First-principles data

Compound  Space group  System  Functional  Result  measured
FeVO4  P-1  -  r2SCAN+U  bulk modulus 20 GPa  FeVO4 (P2/c): bulk modulus = 174 GPa (high-pressure powder XRD)
ordered GaTe0.5Se0.5  R3m  H at an interstitial site  r2SCAN+rVV10, against HSE06's band edges  EC − ED 0.80 eV; defect acceptor level above the valence band edge 0.40 eV; deepest defect level measured from the nearest band edge 0.40 eV; H⁺ interstitial formation energy at the valence band edge 1.29 eV  -
K2Ba4O5  R-3m  -  r2SCAN+rVV10  calculated electronic band gap 2.50 eV  -
Rh3Sn4Sb3O20  Cmm2  -  DFT-LDA  bulk modulus 226 GPa  -
ZnSc3Ga3O10  P2/m  -  r2SCAN meta-GGA  atomic volume 11.1 Å³/atom  -
La2ON  R-3m  -  r2SCAN meta-GGA  heat of formation -2.38 eV atom⁻¹  -
Ag2HgSnTeS3  Cm  -  HSE06+D3  total magnetic moment per atom 0.00 μB per atom  -
CrSnAsO6  P42nm  -  r2SCAN+U  atomic volume 10.3 Å³/atom  -
Ni11AuSn4Te8  P63/mmc  -  DFT-LDA  atomic volume 18.4 Å³/atom  -
CaNbF6  R-3m  -  HSE06 hybrid DFT  calculated minimum direct energy gap 2.36 eV  -
Ga5O6N  C2/m  gap: G0W0, wavelength: 589, thickness: 500  r2SCAN+rVV10 with independent particles and G0W0's gap  spread of the absorption onset energy E_onset between polarisations 0.41 eV; optical absorption coefficient α at 589 nm 0.00 per μm; theoretical maximum solar cell efficiency for a film 500 nm thick 0.0 %; independent-particle electronic dielectric constant 3.55; Abbe number (νd) 45.1  -
Hf2SnO5  C2/c  -  G0W0 with the Bethe-Salpeter equation (from r2SCAN)  lowest direct excitonic transition energy from G₀W₀ and the Bethe–Salpeter equation 3.66 eV; calculated electron–hole binding energy counted in the optical gap E_opt 0.50 eV  -
Li2InGaTe2Se2  C2  -  r2SCAN+rVV10  bulk modulus 34 GPa  -
β-Si3N4  -  -  the RPA on formation and cohesion (on r2SCAN's orbitals)  RPA formation energy -1.20 eV atom⁻¹; E_coh (RPA) 5.84 eV atom⁻¹  formation enthalpy = -828 kJ/mol, or -1.226 eV/atom (powder, 298.15 K, fluorine combustion calorimetry); Si3N4 (α, P31c): cohesive energy = 3993.2 kJ/mol
TaMoSe2S2  P2/c  (1 0 0) face  r2SCAN meta-GGA  WF 5.59 eV  -
Pt3AgSn6  I4/mmm  -  r2SCAN meta-GGA  atomic volume 21.7 Å³/atom  -
CdAl2SnN4  Pc  -  DD-RSH-CAM with spin-orbit coupling  calculated electronic band gap 3.03 eV  -
ScAl3O6  Pna21  -  HSE06 hybrid DFT  calculated minimum direct energy gap 6.98 eV; mass density 3.76 g cm⁻³; formation energy ΔEcp relative to the most competing phases 33 meV per atom  -
La6N5F  C2/m  -  r2SCAN meta-GGA  heat of formation -1.84 eV atom⁻¹  -
MgBe2Al2N4  P-3m1  -  r2SCAN meta-GGA  mass density 3.18 g cm⁻³; formation energy ΔEcp relative to the most competing phases 87 meV per atom; cohesive energy 5.27 eV atom⁻¹  -
Mg5Cd3Hf4O16  C2  -  HSE06 hybrid DFT  calculated electronic band gap 4.81 eV  -
ScTiCN  R3m  -  r2SCAN meta-GGA  atomic volume 10.8 Å³/atom  -
Gd15TiO24  C2  -  r2SCAN meta-GGA  atomic volume 15.4 Å³/atom  -
SrCu2TiS4  P2221  -  r2SCAN+rVV10  atomic volume 22.1 Å³/atom  -